Benchmark for MoSe2 (P63/mmc)

Band gap: expt.: 1.1 eV (2H, bulk, indirect); 1.06 eV (single crystal, indirect, photocurrent spectroscopy); 1.08 eV (2H, 300 K, photocurrent spectroscopy); 1.16 eV (2H, single crystal, 300 K, FTIR transmission) | calculated: HSE06+D3 1.12 eV; G0W0 from r2SCAN, by G0W0, as the ionisation rates use it 1.06 eV
Direct gap: expt.: 1.47 eV (smallest direct gap, single crystal, optical absorption); 1.55 eV (smallest direct gap, single crystal, 300 K, A exciton transition energy, exciton binding not added, piezoreflectance); 1.69 eV (smallest direct gap, 2H, single crystal, 77 K, A exciton series limit, E perpendicular to c, exciton absorption series) | calculated: HSE06+D3 2.01 eV
Formation energy: expt.: -234.2 kJ/mol, or -0.8091 eV/atom (formation enthalpy, powder, 298.15 K, fluorine-combustion calorimetry); -234.4 kJ/mol, or -0.8098 eV/atom (formation enthalpy, 298 K, fluorine combustion calorimetry) | calculated: HSE06+D3 -0.761 eV/atom
Static dielectric constant: expt.: 20 (in the basal plane); 17.8 (2H, in the basal plane, infrared reflectivity) | calculated: HSE06+D3 13.7
Density: expt.: 6.9 g/cm³ (2H); 6.98 g/cm³ (2H); 6.9806 g/cm³ (hexagonal, single crystal) | calculated: HSE06+D3 7.46 g/cm³
Electronic dielectric constant: expt.: 17.1 (2H, in the basal plane, infrared reflectivity) | calculated: HSE06+D3 13.3